{"formula": "ordered Cd₀.₂Zn₀.₈Se", "sg": "I4̄, No. 82", "xc": "DFT-r2SCAN", "incompressibility [GPa]": 62}
{"formula": "Pr₂Pd₄P₃", "sg": "I4̄m2, No. 119", "xc": "DFT-r2SCAN", "incompressibility [GPa]": 132}
{"formula": "Th₂Cu₂Sn", "sg": "P4/mbm, No. 127", "xc": "r²SCAN+rVV10", "incompressibility [GPa]": 95}
{"formula": "MgAlO(BO3)", "sg": "Pnma", "xc": "DFT-r2SCAN", "incompressibility [GPa]": 170}
{"formula": "La4In2O", "sg": "I4/mmm", "xc": "DFT-r2SCAN", "incompressibility [GPa]": 56}
{"formula": "Pd4As3Se5", "sg": "R3", "xc": "DFT-r2SCAN", "incompressibility [GPa]": 100}
{"formula": "YInN₂", "sg": "Pna2₁, No. 33", "xc": "DFT-r2SCAN", "incompressibility [GPa]": 113}
{"formula": "Cu₂BeSnTe₄", "sg": "I4̄, No. 82", "xc": "DFT-r2SCAN", "incompressibility [GPa]": 54}
{"formula": "Sc₄Co₄Ge₇", "sg": "I4/mmm, No. 139", "xc": "DFT-r2SCAN", "incompressibility [GPa]": 124}
{"formula": "CaCu₂Al₃", "sg": "P6/mmm, No. 191", "xc": "DFT-r2SCAN", "incompressibility [GPa]": 89}
{"formula": "SrTi₂As₂O", "sg": "P4/mmm, No. 123", "xc": "DFT-PBEsol", "incompressibility [GPa]": 85}
{"formula": "Sr₅Si₇", "sg": "P6̄2m, No. 189", "xc": "r²SCAN+rVV10", "incompressibility [GPa]": 55}
{"formula": "Ba₂CdSe₃", "sg": "Pnma, No. 62", "xc": "r²SCAN+rVV10", "incompressibility [GPa]": 41}
{"formula": "Th₂Sb₃Se", "sg": "P4mm, No. 99", "xc": "DFT-r2SCAN", "incompressibility [GPa]": 81}
{"formula": "orthorhombic magnesium silicon nitride", "xc": "r²SCAN+rVV10", "incompressibility [GPa]": 188, "lab value": "bulk modulus = 184 GPa (powder)"}
{"formula": "ordered Mg₀.₅Hg₀.₅Se", "sg": "Pmn2₁, No. 31", "xc": "r²SCAN+rVV10", "incompressibility [GPa]": 51}
{"formula": "Cu2Nb4O11", "sg": "Cc", "xc": "DFT-r2SCAN", "incompressibility [GPa]": 165}
{"formula": "ZnSiF6", "sg": "R-3", "xc": "DFT-r2SCAN", "incompressibility [GPa]": 39}
{"formula": "LuIn₂Sn", "sg": "P4/mmm, No. 123", "xc": "DFT-r2SCAN", "incompressibility [GPa]": 63}
{"formula": "In₄GeBi₂Te", "sg": "I4̄2m, No. 121", "xc": "DFT-r2SCAN", "incompressibility [GPa]": 39}
{"formula": "Y9In3N2", "sg": "P-3m1", "xc": "DFT-r2SCAN", "incompressibility [GPa]": 72}
{"formula": "AgPtAsS₂", "sg": "Cmc2₁, No. 36", "xc": "r²SCAN+rVV10", "incompressibility [GPa]": 107}
{"formula": "MgTi₂N₃", "sg": "P3̄m1, No. 164", "xc": "DFT-r2SCAN", "incompressibility [GPa]": 240}
{"formula": "AgPt₂Se₃", "sg": "P3̄m1, No. 164", "xc": "r²SCAN+rVV10", "incompressibility [GPa]": 72}
{"formula": "zinc silicate phase II", "xc": "DFT-r2SCAN", "incompressibility [GPa]": 148}
{"formula": "beta-sodium gallate", "xc": "r²SCAN+rVV10", "incompressibility [GPa]": 83}
{"formula": "MgZr₂Ga₂", "sg": "P4/mbm, No. 127", "xc": "DFT-r2SCAN", "incompressibility [GPa]": 105}
{"formula": "β′-molybdenum trioxide", "xc": "DFT-r2SCAN", "incompressibility [GPa]": 34}
{"formula": "Li2Cu3Si", "sg": "R-3m", "xc": "DFT-r2SCAN", "incompressibility [GPa]": 91}
{"formula": "Zr₆N₂H", "sg": "Pnnm, No. 58", "xc": "DFT-r2SCAN", "incompressibility [GPa]": 142}
{"formula": "CrTaO4", "sg": "I41md", "xc": "r²SCAN+U", "incompressibility [GPa]": 233, "lab value": "CrTaO4 (alloy, P42/mnm): bulk modulus = 181 GPa"}
{"formula": "Li₂CoGeO₄", "sg": "Pc, No. 7", "xc": "r²SCAN+U", "incompressibility [GPa]": 89}